DFT results

GGA-PBEsol run on SrZn₂Sb₂ in P-3m1, ε = +3% along [11-20], all other strain components zero (remark: doubtful) finished: electronic DOS in a window of about ±0.2 eV centered on the Fermi energy = 0.056 states/eV per atom
HSE06@PBE run on K₂SrH₂Cl₂ in P4/mmm, pressurized to 4 GPa finished: calculated VBM–CBM gap = 3.71 eV
GGA-PBE run on NaLiTa2O6 in R3, +0.75% uniaxial strain along [0001] finished: volume = 11.7 Å³/atom
GGA-PBE run on W₃TaS₄Se₄ in P-6m2 (remark: doubtful: it includes the strain energy of another functional's geometry) finished: E_form = -0.72 eV per atom
PET-OMat-S (machine-learned potential) run on Ag₃NbS₂Te₂ in Cmm2 finished: E_form = -0.27 eV per atom
LDA+U run on LiCdCoF6 in P-31c, spins ferromagnetic finished: magnetic moment per atom = 0.44 μB per atom
HSE run on aluminum nitride (AlN) in F-43m finished: calculated E_g^dir = 5.322 eV; vs lab value: AlN (F-43m): smallest direct gap 5.93 eV (film, spectroscopic ellipsometry)
GGA-PBE run on Pb₂HfTiO₆ in P4mm, pressurized to 5 GPa finished: length of lattice vector a = 4.010 angstrom, unit-cell edge length c = 8.223 angstrom, ρ = 9.250 g/cm³, ⟨d_NN⟩ = 2.080 angstrom, smallest first-neighbour distance of hafnium = 1.976 angstrom, d_max from Hf to its first coordination shell = 2.036 angstrom
SevenNet-l3i5 (machine-learned potential) run on Na₄SrCS in P-6m2 finished: E_form = 0.04 eV per atom
rigid-ion Morse (force field) run on ZrTi3O8 in P-4m2, +1.5% uniaxial strain along [110] finished: E(ε) − E(0) = 1.822 meV per atom, uniaxial stress (+ tensile, − compressive) = 3.196 GPa
GGA-PBEsol run on LaBiAl2O6 in P42/mcm finished: length of lattice vector a = 5.308 angstrom, unit-cell edge length c = 7.618 angstrom, ρ = 7.702 g/cm³, ⟨d_NN⟩ = 2.016 angstrom, smallest first-neighbour distance of aluminum = 1.900 angstrom, d_max from Al to its first coordination shell = 1.904 angstrom
GGA-PBEsol run on GeHfO₃ in Pm-3m, pressurized to 3 GPa finished: length of lattice vector a = 4.032 angstrom, ρ = 7.577 g/cm³, ⟨d_NN⟩ = 2.183 angstrom, mean distance between the germanium site and the 12 closest atoms = 2.851 angstrom
DFT-LDA run on YGa₂AlN₄ in P-42m finished: harmonic average of the effective mass of holes over crystal directions = 1.202 mₑ
r2SCAN+rVV10 run on W₂ReO₉ in P-3m1 (remark: doubtful: it includes the strain energy of another functional's geometry) finished: E_form = -2.09 eV per atom
GGA-PBE run on rock-salt SnTe in Fm-3m, +2.25% biaxial strain in the (0001) plane finished: E(ε) − E(0) = 5.605 meV per atom, mean in-plane normal stress in the tension-positive convention = 1.287 GPa
r²SCAN run on SiC in R3m, at 3 GPa finished: electronic DOS in a window of about ±0.2 eV centered on the Fermi energy = 0.135 states/eV per atom
r2SCAN+rVV10 run on cubic BaTiO3 in Pm-3m, started as Pm-3m finished: calculated VBM–CBM gap = 2.20 eV; vs lab value: band gap 3.41 eV (thermal gap from high-temperature equilibrium conductivity (above 600 C), conductivity minimum vs PO2)
PET-OMAD-S (machine-learned potential) run on LiCuB2C2 in Imm2 finished: wavenumber of the lowest-lying optical phonon at the Brillouin zone centre (negative if imaginary) = 75.53 cm-1
GGA-PBEsol run on Ni₂SeO in P4/mmm, pressurized to 5 GPa (remark: doubtful) finished: magnetic moment per atom = 0.00 μB per atom
r2SCAN+rVV10 run on CaSrZrSnO₆ in F-43m finished: volume = 13.5 Å³/atom
WC run on C15 NaPt2 in Fd-3m, at 2.5 GPa finished: electronic DOS in a window of about ±0.2 eV centered on the Fermi energy = 0.383 states/eV per atom
PET-OMAD-S (machine-learned potential) run on ordered Si₀.₅Sn₀.₅ in C2/c finished: volume = 26.5 Å³/atom
GGA-PBE run on LuGa₂AlO₆ in Cm finished: volume = 11.8 Å³/atom
r²SCAN run on InGaPSb in Pmm2, +2.4% isotropic strain within the (100) plane finished: E(ε) − E(0) = 11.68 meV per atom, mean in-plane normal stress in the tension-positive convention = 2.873 GPa
GGA-PBEsol run on LiInO2 in P41212 finished: ρ = 4.739 g/cm³, ⟨d_NN⟩ = 1.968 angstrom, length of lattice vector a = 5.705 angstrom, unit-cell edge length c = 6.621 angstrom, mean distance between the indium site and the 4 closest atoms = 2.064 angstrom
GGA-PBE run on CsLiPb2Cl6 in P4/mmm finished: harmonic average of the effective mass of holes over crystal directions = 0.240 mₑ
r²SCAN run on wurtzite MgTe in P63mc finished: wavenumber of the lowest-lying optical phonon at the Brillouin zone centre (negative if imaginary) = 41.85 cm-1
HSE06+D3(BJ) run on GaAl4P4As in R3m, at 2 GPa finished: calculated VBM–CBM gap = 2.03 eV
r²SCAN run on Pb3Ti2S7 in I4/mmm (remark: doubtful: it includes the strain energy of another functional's geometry) finished: E_form = -0.92 eV per atom
MACE-MPA-0 (machine-learned potential) run on GaSbO4 in P3121 (remark: without LO-TO splitting) finished: highest-frequency Γ mode without LO–TO splitting = 793 cm-1
r²SCAN run on K₃NiO₃ in C2/m finished: magnetic moment per atom = 0.00 μB per atom
GGA-PBE run on Y₂GeSiO₇ in Cm, [001] axis strained uniaxially by -0.75% finished: d_max from Si to its first coordination shell = 1.656 angstrom, mean transverse strain ε_trans = 0.255 %